DFT results

r²SCAN predicts that Fe2CoAl4 [I4/mmm] has a shear modulus of 79.4 GPa, a Young's modulus of 193 GPa, a Poisson ratio of 0.22, a density of 4.90 g/cm³, a hydrostatic bulk modulus of 112 GPa and a universal anisotropy index of 1.1.
r2SCAN+U predicts that cubic perovskite SrVO3 has a shear modulus of 102 GPa, a Young's modulus of 260 GPa, a Poisson ratio of 0.28, a density of 5.45 g/cm³, a hydrostatic bulk modulus of 193 GPa and a universal anisotropy index of 0.13. Measurements on it find a shear modulus of 90 GPa and a Young's modulus of 224 GPa.
r2SCAN+U gives Mn3TiO6 [P1] a shear modulus of 63.3 GPa, a Young's modulus of 165 GPa, a Poisson ratio of 0.30, a density of 4.69 g/cm³, a hydrostatic bulk modulus of 130 GPa and a universal anisotropy index of 1.0.
r²SCAN gives Hf5TaC4 [C2/m] a shear modulus of 73.1 GPa, a Young's modulus of 195 GPa, a Poisson ratio of 0.33, a density of 12.9 g/cm³, a hydrostatic bulk modulus of 194 GPa and a universal anisotropy index of 8.1.
r²SCAN gives NiCu6Zn [P4/mmm] a shear modulus of 57.9 GPa, a Young's modulus of 155 GPa, a Poisson ratio of 0.34, a density of 9.12 g/cm³, a hydrostatic bulk modulus of 164 GPa and a universal anisotropy index of 2.0.
r2SCAN+rVV10 predicts that TiGeSe6 [C2/m] has a shear modulus of 18.1 GPa, a Young's modulus of 45.2 GPa, a Poisson ratio of 0.25, a density of 5.25 g/cm³, a hydrostatic bulk modulus of 25.3 GPa and a universal anisotropy index of 2.4.
r²SCAN predicts that mercuric oxide [I4/mmm] has a shear modulus of 12.5 GPa, a Young's modulus of 36.2 GPa, a Poisson ratio of 0.45, a density of 12.5 g/cm³, a hydrostatic bulk modulus of 125 GPa and a universal anisotropy index of 7.6. When HgO (Pnma) is measured, the bulk modulus is 44 GPa. When HgO (orthorhombic, Pnma) is measured, the density is 11.23 g/cm³.
r²SCAN gives ScMg14Zn [P4/mmm] a shear modulus of 18.1 GPa, a Young's modulus of 47.5 GPa, a Poisson ratio of 0.31, a density of 2.13 g/cm³, a hydrostatic bulk modulus of 41.8 GPa and a universal anisotropy index of 8.0.
r²SCAN predicts that TiW3 [Immm] has a shear modulus of 94.5 GPa, a Young's modulus of 252 GPa, a Poisson ratio of 0.34, a density of 15.7 g/cm³, a hydrostatic bulk modulus of 256 GPa and a universal anisotropy index of 0.08.
r²SCAN predicts that SrAgAl3 [Cmcm] has a shear modulus of 20.8 GPa, a Young's modulus of 56.3 GPa, a Poisson ratio of 0.35, a density of 4.22 g/cm³, a hydrostatic bulk modulus of 63.6 GPa and a universal anisotropy index of 14.
r²SCAN gives SrHg2Sn2 [C2/m] a shear modulus of 21.1 GPa, a Young's modulus of 54.5 GPa, a Poisson ratio of 0.29, a density of 8.51 g/cm³, a hydrostatic bulk modulus of 42.2 GPa and a universal anisotropy index of 0.30.
r²SCAN gives RuPt4 [R-3m] a shear modulus of 85.0 GPa, a Young's modulus of 232 GPa, a Poisson ratio of 0.36, a density of 19.6 g/cm³, a hydrostatic bulk modulus of 282 GPa and a universal anisotropy index of 0.51.
r²SCAN predicts that Ti6ZnAs2 [P-62m] has a shear modulus of 78.3 GPa, a Young's modulus of 198 GPa, a Poisson ratio of 0.26, a density of 5.78 g/cm³, a hydrostatic bulk modulus of 138 GPa and a universal anisotropy index of 0.20.
r²SCAN gives MnPd4Al [Cmmm] a shear modulus of 53.5 GPa, a Young's modulus of 145 GPa, a Poisson ratio of 0.35, a density of 9.62 g/cm³, a hydrostatic bulk modulus of 161 GPa and a universal anisotropy index of 1.5.
r²SCAN gives Fe5Ni2Ir [I4/mmm] a shear modulus of 76.9 GPa, a Young's modulus of 204 GPa, a Poisson ratio of 0.33, a density of 10 g/cm³, a hydrostatic bulk modulus of 198 GPa and a universal anisotropy index of 1.4.
r²SCAN predicts that CrAsSe [P213] has a shear modulus of 60.8 GPa, a Young's modulus of 149 GPa, a Poisson ratio of 0.22, a density of 5.95 g/cm³, a hydrostatic bulk modulus of 89.2 GPa and a universal anisotropy index of 0.13.
r²SCAN gives YSc2IrO8 [Cmmm] a shear modulus of 65.9 GPa, a Young's modulus of 175 GPa, a Poisson ratio of 0.33, a density of 5.52 g/cm³, a hydrostatic bulk modulus of 165 GPa and a universal anisotropy index of 2.4.
r²SCAN predicts that YMgNi [P-62m] has a shear modulus of 18.8 GPa, a Young's modulus of 51.9 GPa, a Poisson ratio of 0.38, a density of 4.75 g/cm³, a hydrostatic bulk modulus of 71.1 GPa and a universal anisotropy index of 0.35.
r²SCAN gives NaTi2(PO4)3 [R-3c] a shear modulus of 61.4 GPa, a Young's modulus of 157 GPa, a Poisson ratio of 0.28, a density of 2.93 g/cm³, a hydrostatic bulk modulus of 114 GPa and a universal anisotropy index of 0.27.
r2SCAN+rVV10 predicts that C10H7NS [P-1] has a shear modulus of 4.8 GPa, a Young's modulus of 12.5 GPa, a Poisson ratio of 0.31, a density of 1.41 g/cm³, a hydrostatic bulk modulus of 10.4 GPa and a universal anisotropy index of 4.3.
r²SCAN predicts that Ba3InSi [C2/m] has a shear modulus of 9.5 GPa, a Young's modulus of 24.0 GPa, a Poisson ratio of 0.26, a density of 4.48 g/cm³, a hydrostatic bulk modulus of 15.2 GPa and a universal anisotropy index of 1.0.
r²SCAN gives CuAs2Te [C2/m] a shear modulus of 35.0 GPa, a Young's modulus of 89.3 GPa, a Poisson ratio of 0.27, a density of 6.83 g/cm³, a hydrostatic bulk modulus of 62.7 GPa and a universal anisotropy index of 1.1.
r²SCAN predicts that MgCdS2 [P-4m2] has a shear modulus of 18.9 GPa, a Young's modulus of 51.4 GPa, a Poisson ratio of 0.36, a density of 3.48 g/cm³, a hydrostatic bulk modulus of 60.0 GPa and a universal anisotropy index of 1.3.
r²SCAN predicts that La3N2Se [P-3m1] has a shear modulus of 54.3 GPa, a Young's modulus of 139 GPa, a Poisson ratio of 0.28, a density of 6.74 g/cm³, a hydrostatic bulk modulus of 105 GPa and a universal anisotropy index of 0.17.